Computed values

With r2SCAN+D3(BJ), we obtain for CO2-III (Cmce) (at 4 GPa) a cell volume per atom of 11.4 Å3/atom. In the lab, CO2 (Pa-3) at ambient pressure shows a volume of 14.82 Å³/atom (150 K, diffraction).
Calculations on MoIr2Co (Amm2) with hybrid DFT (HSE06) (remark: doubtful) yield a cell volume per atom of 13.7 Å3/atom.
With DFT (r2SCAN), we obtain for Zr5Sb4 (P63/mcm) (-3% biaxial strain in the (11-20) plane) a cell volume per atom of 21.6 Å3/atom.
With PET-OMat-S (machine-learned potential), we obtain for Hf2MnCo3 (P63/mmc) (remark: not the ground state) a cell volume per atom of 13.7 Å3/atom.
With DFT-PBEsol, we obtain for BaNiBi2 (Cmcm) a cell volume per atom of 27.9 Å3/atom.
Calculations on Ca3SnO5 (I4/mcm) with DFT (LDA) yield a cell volume per atom of 13.1 Å3/atom.
Calculations on Cs2MoI3Br3 (P-3m1) with DFT (r2SCAN) yield a cell volume per atom of 39.4 Å3/atom.
With MS1, we obtain for Co2ZrSi2 (I4/mmm) a cell volume per atom of 13.2 Å3/atom.
Calculations on Au3Bi (I4/mmm) with DFT (r2SCAN) yield a cell volume per atom of 20.4 Å3/atom.
With DFT (r2SCAN), we obtain for Fe6Cu3PdNi2 (P4/mmm) (-0.75% biaxial strain in the (001) plane) a cell volume per atom of 11.9 Å3/atom.
With DFT-PBEsol, we obtain for WTi2Al3 (Amm2) a cell volume per atom of 15.4 Å3/atom.
Calculations on Zr2Ni7 (C2/m) with MACE-MPA-0 (machine-learned potential) yield a cell volume per atom of 13.1 Å3/atom. Measurements on Zr2Ni7 (C2/m) find a volume of 12.76 Å³/atom (diffraction).